[hybrid DFT (HSE06)] PtNiPdSi2 [Pmc21], +2.4% biaxial strain in the (100) plane, other dimensions held: D(E) averaged from about 0.2 eV below to about 0.2 eV above E_F = 0.110 states/eV per atom, strain-induced change in total energy = 19.78 meV atom⁻¹, mean biaxial stress (tension positive) = 9.224 GPa
[DFT (PBEsol)] TiSnH6 [Fm-3m]: mean atomic volume = 13.1 Å^3/atom
[rev-vdW-DF2] WMo3Se8 [P-6m2], -3% biaxial strain in the (0001) plane, other dimensions held: strain-induced change in total energy = 27.81 meV atom⁻¹, mean biaxial stress (tension positive) = -7.564 GPa
[PET-OMAD-S (machine-learned potential)] Al2SbBi [P-4m2], on the lattice of Ga2SbBi: Hill-averaged shear modulus G_H = 25.80 GPa, polycrystalline Young's modulus (Hill) = 66.23 GPa, C11 = 92.06 GPa, C12 = 22.04 GPa, C13 = 39.16 GPa, C33 = 73.53 GPa
[DFT (PBEsol)] Ga4NiCo2Y [R-3m] (remark: without LO-TO splitting): highest phonon wavenumber at q = 0 (without LO–TO splitting) = 253 cm-1
[rigid-ion Morse (force field)] NiO [R-3m], +0.75% uniaxial strain along [1-100]: strain-induced change in total energy = 0.446 meV atom⁻¹, applied uniaxial stress (σ > 0 for tension) = 2.111 GPa
[hybrid DFT (HSE06)] GeAs2O7 [P63/m]: calculated band gap E_g = 4.79 eV
[BEEF-vdW] HfCu2Te3 [C2/m], -2.4% uniaxial strain along [100]: strain-induced change in total energy = 3.479 meV atom⁻¹, applied uniaxial stress (σ > 0 for tension) = -1.796 GPa
[vdW-DF2] Ni2FeRhO6 [R3], R3 order with 100% unlike pairs: largest atomic spin magnetic moment = 1.229 μ_B
[DFT (PBEsol)] Ni2CoFe3 [C2/m]: compression modulus = 192 GPa
[DFT (PBEsol)] Co2Cr4CAs [P-3m1]: C33 = 420.1 GPa, C44 = 96.62 GPa, Poisson's ratio (Hill) = 0.342, longitudinal wave velocity of the polycrystalline aggregate = 6.563 km/s, transverse wave speed c_T in a polycrystalline solid = 3.219 km/s, Θ_D (elastic) = 486.4 K
[HISS] C6H8N2O2Te [P21/c]: effective mass of electrons = 1.42 m0
[DFT (r2SCAN)] ordered Pt5Al0.5Ga0.5As [I4/mmm], on the lattice of Ni10AlGaAs2: mean NN distance = 2.357 Å, d_avg (Pt site to first-shell neighbours) = 2.527 Å
[SevenNet-l3i5 (machine-learned potential)] Sn2Cu5Ag [Pmm2]: mean atomic volume = 15.3 Å^3/atom
[SCAN] MnBa2B2O6 [C2/m], spins ferromagnetic: total magnetic moment per atom = 0.45 μB/atom
[GFN1-xTB (tight binding)] Al3InBP5 [R3m]: compression modulus = 80 GPa
[DFT (r2SCAN)] Al5N3As2 [I4/mmm]: ΔH_f = -0.35 eV atom⁻¹
[HISS] Zr3Ni4Ge2Si2 [Immm], +3% biaxial strain in the (010) plane, other dimensions held: D(E) averaged from about 0.4 eV below to about 0.4 eV above E_F = 0.267 states/eV per atom, strain-induced change in total energy = 32.50 meV atom⁻¹, mean biaxial stress (tension positive) = 11.18 GPa
[BEEF-vdW] HgAg2Sc3 [P4/mmm]: mean atomic volume = 21.2 Å^3/atom
[DFT (r2SCAN)] TiC [P63/mmc]: mean atomic volume = 10.8 Å^3/atom; vs expt.: TiC (Fm-3m): volume 10.13 Å³/atom (diffraction)
[hybrid DFT (HSE06)] Al4Ni2RhIr [R-3m]: ΔH_f = -0.93 eV atom⁻¹
[HSE06+D3] H8TiN2F6 [P-3m1]: calculated lowest direct bandgap = 7.193 eV
[GLLB-SC] wurtzite AlN [P63mc]: effective mass of electrons = 0.32 m0
[EAM (force field)] PdFe [Pm-3m] (remark: not the ground state): mean atomic volume = 13.1 Å^3/atom
[hybrid DFT (HSE06)] BiScO4 [Cmmm], -0.5% biaxial strain in the (010) plane: d_max from O to its first coordination shell = 2.145 Å, perpendicular strain ε_⊥ along the (010) normal = 0.219 %
[evGW0@r²SCAN] Hf2Te3OCl4 [Cm]: calculated band gap E_g = 2.50 eV
[BEEF-vdW] Cd2LaPt [Cmcm]: ΔH_f = -0.68 eV atom⁻¹
[DFT (PBEsol)] Co6UGe6 [P6/mmm], +1.6% uniaxial strain along [11-20]: calculated band gap E_g = 0.00 eV
[PET-MAD-S 1.6 (machine-learned potential)] PdAuAl2 [Fm-3m]: compression modulus = 143 GPa
[MACE-MPA-0 (machine-learned potential)] Ga2Co4TaMg [P4/mmm]: C44 = 111.5 GPa, Poisson's ratio (Hill) = 0.294, longitudinal wave velocity of the polycrystalline aggregate = 5.332 km/s, transverse wave speed c_T in a polycrystalline solid = 2.879 km/s, Θ_D (elastic) = 408.7 K
[DFT (LDA)] Hg3Cd3Se5Te [P3m1]: calculated band gap E_g = 0.00 eV
[HSE06@PBE] Cd4SeTeS2 [Amm2], -1.6% biaxial strain in the (100) plane: calculated lowest direct bandgap = 1.215 eV